DFT results

According to SevenNet-0 (machine-learned potential), tetragonal C1 N1 Ta2 [P4/nmm] ((100) in-plane biaxial strain of +1%) has a strain energy of 2.464 meV atom⁻¹ and an average in-plane stress (tensile positive) of 3.477 GPa.
According to PBE+U, triclinic F6 Rb2 Tl1 V1 [P-1] has an average volume per atom of 20 Å³/atom.
At the PET-OMat-S (machine-learned potential) level, GaAlN2 [P3m1] (+0.75% biaxial strain in the (0001) plane) shows a strain energy of 1.659 meV atom⁻¹ and an average in-plane stress (tensile positive) of 3.118 GPa.
At the MEAM (force field) level, Nb4C3 [R-3m] (-1% uniaxial strain along [11-20]) (remark: doubtful: the cells may differ in a second way, such as a distortion that only some of them made, so their differences needn't come from the stated change) shows an average volume per atom of 13 Å³/atom.
At the PET-MAD-S 1.6 (machine-learned potential) level, WTiCAl [R3m] (remark: without LO-TO splitting) shows a top zone-centre optical mode of 648 cm^-1.
At the rev-vdW-DF2 level, GeSi2C2Sn [P3m1] shows an a of 3.096 Å, a c-axis lattice parameter of 11.09 Å, a density ρ of 4.896 g/cm3 and a nearest-neighbor distance averaged over all atoms of 2.053 Å.
At the DFT (PBEsol) level, monoclinic Cs4 S5 V2 [Cm] ((010) in-plane biaxial strain of -0.8%) shows an a of 11.75 Å, a lattice constant b of 7.883 Å, a c-axis lattice parameter of 9.367 Å, a density ρ of 3.047 g/cm3, a nearest-neighbor distance averaged over all atoms of 2.623 Å and a shortest V–X distance (X in the first shell) of 2.155 Å.
At the vdW-DF-cx level, tetragonal Cl2 Cu1 F2 Y1 [P4mm] (remark: doubtful) shows a hole effective mass m_h* harmonically averaged over directions of 1.063 m₀.
At the DFT (LDA) level, trigonal Mo1 Nb1 S8 W2 [P3m1] (+2% biaxial strain parallel to (0001), zero out-of-plane strain) (remark: doubtful) shows a D(E) averaged from about 0.4 eV below to about 0.4 eV above E_F of 0.190 states/eV per atom.
According to MACE-MPA-0 (machine-learned potential), NbNiAl2 [I-4m2] (+3% shear strain between [110] and [001]) has a strain energy of 2.015 meV atom⁻¹ and a stress in shear of 1.453 GPa.
According to DFT (PBE), kalsilite (KAlSiO4) [P63] (+1% biaxial strain in the (0001) plane) has an average volume per atom of 15 Å³/atom. Experimentally, unstrained KAlSiO4 (P63) has a volume of 14.35 Å³/atom (diffraction).
At the DFT (PBE) level, tetragonal ordered Al0.5Ga0.5P [P-4m2] (remark: without LO-TO splitting) shows a top zone-centre optical mode of 423 cm^-1.
At the PET-OMat-S (machine-learned potential) level, monoclinic C1 N2 Zr3 [C2/m] (ordered C2/m structure with 56% unlike-atom pairs) shows a formation energy from the elements of -1.6 eV per atom.
At the DFT (PBEsol) level, rhombohedral ordered Mg0.5Zn0.5O [R3m] (remark: without LO-TO splitting) shows a top zone-centre optical mode of 539 cm^-1.
According to revTPSS, BiNbTe4 [P21/m] (remark: doubtful: it includes the strain energy of another functional's geometry) has a formation energy from the elements of -0.2 eV per atom.
At the PW91 level, HfZrCN [R3m] (-1% biaxial strain in the (0001) plane) (remark: doubtful: the k-mesh, or the interpolation on it, may be too coarse) shows a D(E) averaged from about 0.2 eV below to about 0.2 eV above E_F of 0.244 states/eV per atom and an avg. Fermi velocity v_F of 8.399 10⁵ m/s.